First-principles data

At the DFT-r2SCAN level, a two-dimensional structure of SnSb2Te4 shows an ionisation energy of 4.81 eV. According to B3PW91, 2H-SiC (under 10 GPa pressure) has a computed bandgap of 3.70 eV. When SiC (2H, P63mc) at ambient pressure is measured, the band gap is 3.2 eV. According to DFT-r2SCAN, HfZrO4 (space group P-4m2) (+3% uniaxial strain along [001], other dimensions held) has a m_h* (harmonic average over directions) of 1.361 m_0. According to DFT (LDA), rhombohedral Nb3V3Sn2 (space group R32) (-0.8% (0001) biaxial strain) has a mean atomic volume of 16.1 Å³/atom. At the rev-vdW-DF2 level, trigonal Pb3In2S6 (space group P3m1) shows a density of 5.468 g/cc, a mean distance to the closest neighbouring atom of 2.665 Å, a lattice parameter a of 4.029 Å, a cell parameter along the c axis of 22.54 Å and a mean Pb-site bond distance (CN = 4) of 2.848 Å. According to DFT-PBEsol, orthorhombic Pb3ZrTi2O9 (space group Cmmm) has a formation enthalpy of -2.44 eV atom⁻¹. According to rev-vdW-DF2, wurtzite-derived orthorhombic ZnSnN2 (space group Pna21) (remark: doubtful: the gap is so narrow that the bands may be crossed or inverted) has a computed smallest direct gap of 0.087 eV. According to PET-MAD-S 1.6 (machine-learned potential), L12 Pt3Ag (space group Pm-3m) has a mean atomic volume of 15.7 Å³/atom. As measured, Pt3Ag (Pm-3m) has a volume of 14.83 Å³/atom (diffraction). At the DFT-PBE level, cubic FePdAgIn (space group F-43m) (under 8 GPa pressure) shows a magnetic moment per atom of 0.76 μB per atom. According to DFT-r2SCAN, alpha-PbO2-type SnO2 (space group Pbcn) (uniaxial [100] strain of -2.25%, laterally clamped) has a strain energy of 5.297 meV per atom and an axial stress under uniaxial loading (tensile positive) of -6.397 GPa. According to PET-MAD-S 1.6 (machine-learned potential), rhombohedral BaTiO3 (space group R-3) has a mean atomic volume of 14.3 Å³/atom. In experiments on BaTiO3 (R3m), the volume is 12.85 Å³/atom (diffraction). At the HSE06@PBE level, trigonal Al3P2As (space group P3m1) (-0.8% (0001) biaxial strain) shows a computed smallest direct gap of 3.260 eV. At the DFT-PBEsol level, cubic Sc3TiN4 (space group Pm-3m) shows a D(E) averaged from about 0.2 eV below to about 0.2 eV above E_F of 0.167 states/eV per atom. According to MACE-MPA-0 (machine-learned potential), rhombohedral K2CaC2O6 (space group R-3m) (+1.5% (0001) biaxial strain) has a strain energy of 2.584 meV per atom and a mean in-plane normal stress in the tension-positive convention of 1.859 GPa. At the SevenNet-0 (machine-learned potential) level, rhombohedral Ga7P5As2 (space group R3m) (remark: without LO-TO splitting) shows a highest optical phonon frequency at Γ of 341 cm-1. According to GFN1-xTB (tight binding), orthorhombic ordered GaP0.25As0.75 (space group Amm2) (-1.5% (001) biaxial strain) has a lowest optical-branch frequency at the BZ center (negative for an imaginary mode) of 47.32 cm-1. According to DFT-PBE, trigonal CuInO2 (space group P3m1) (-1.5% (0001) biaxial strain) has a D(E) averaged from about 0.2 eV below to about 0.2 eV above E_F of 0.451 states/eV per atom, an average v_F of 1.858 10⁵ m/s, a strain energy of 3.525 meV per atom and a mean in-plane normal stress in the tension-positive convention of -2.686 GPa. At the HSE06@PBE level, CdBeF4 (space group Cmmm) shows a computed bandgap of 5.97 eV. At the DFT-r2SCAN level, TiO2 (anatase) (remark: doubtful: it includes the strain energy of another functional's geometry) shows a formation enthalpy of -3.37 eV atom⁻¹. Experimentally, it has a formation enthalpy of -939.7 kJ/mol, or -3.246 eV/atom (anatase, 298 K). According to WC, cubic perovskite LaAlO3 (+3% axial strain in the [110] direction) has a m_h* (harmonic average over directions) of 0.930 m_0. At the rev-vdW-DF2 level, trigonal Ge2SbGaTe5 (space group P3m1) (-1.2% (0001) biaxial strain) shows a strain energy of 1.848 meV per atom and a mean in-plane normal stress in the tension-positive convention of -0.848 GPa. At the BLYP level, tetragonal ordered HgS0.5Se0.5 (space group P4/mmm) (remark: doubtful: it includes the strain energy of another functional's geometry) shows an E − E(Amm2) of -73.68 meV per atom. At the PBE+U level, triclinic Fe2NiV6O18 (space group P-1) shows a magnetic moment per atom of 0.37 μB per atom. According to GFN1-xTB (tight binding), InN (+2.4% (0001) biaxial strain) has a strain energy of 8.064 meV per atom and a mean in-plane normal stress in the tension-positive convention of 3.014 GPa.